compound; symmetry; case; expt.; functional; mean atomic volume [Å³ per atom]
trigonal In6N3P2As; P3m1, #156; -; -; GGA-PBEsol; 20.4
monoclinic ordered Sn0.375Ge0.625; Pm, #6; -; -; PET-OMAD-S (machine-learned potential); 27.2
ferroelectric lithium tantalate; R3c, #161; -; volume 10.56 Å³/atom (diffraction); SevenNet-l3i5 (machine-learned potential); 10.9
tetragonal ordered Hf0.5Zr0.5O2; P-4m2, #115; under 12 GPa; -; GGA-PBEsol; 10.4
cubic cobalt monosilicide (CoSi); Fm-3m, #225; -; -; GGA-PBEsol; 12.2
α-silver gallium oxide; R-3m, #166; -; AgGaO2 (Pna21): volume 13.59 Å³/atom (293 K, diffraction); PET-OMat-S+D3(BJ) (machine-learned potential); 12.2
cubic Mn2Ta2O7; Fd-3m, #227; without spin polarization; -; PBEsol+U; 10.0
monoclinic TiPtSe4; P2/m, #10; -; -; PBE+D3(BJ); 20.7
monoclinic Pt2Ni3Cu5; C2/m, #12; +3% [100] uniaxial strain; -; PET-OMat-S (machine-learned potential); 12.4
hexagonal strontium titanate (SrTiO3); P63/mmc, #194; -; SrTiO3 (Pm-3m): volume 11.91 Å³/atom (diffraction); rigid-ion Morse (force field); 12.6
rhombohedral Ga2InN3; R3, #146; +1.6% [0001] uniaxial strain; -; GGA-PBEsol; 12.8
monoclinic AuCuMn2Sb2; Cm, #8; -; -; MACE-MPA-0 (machine-learned potential); 20.8